- Y3GeO7 [C2221, No. 20]: r²SCAN density 5.41 g/cm³, energy above competing phases 92 meV/atom, cohesive energy 6.38 eV/atom
- molybdenum silicide Mo7Si3 [Pmc21, No. 26]: r²SCAN magnetic moment 0.00 μB per atom
- Y4RuPt6Ge6 [Im-3m]: r²SCAN formation energy -1.00 eV per atom
- ScCoPd2 intermetallic [P4/mmm, No. 123]: GGA-PBEsol shear modulus 71 GPa, Young's modulus 187 GPa
- cobalt platinum antimonide Co2PtSb [I-4m2, No. 119]: r²SCAN magnetic moment 0.78 μB per atom
- BiAlSe2F4 [P21/c]: r²SCAN+rVV10 density 5.67 g/cm³, energy above competing phases 61 meV/atom, cohesive energy 4.33 eV/atom
- chalcopyrite zinc silicon phosphide [I-42d, No. 122]: LAK bulk modulus 92 GPa; vs lab value: bulk modulus 97.5 GPa (powder)
- manganese iron tungsten oxide MnFe4W3O16 [C2, No. 5]: r²SCAN+U theoretical band gap 1.33 eV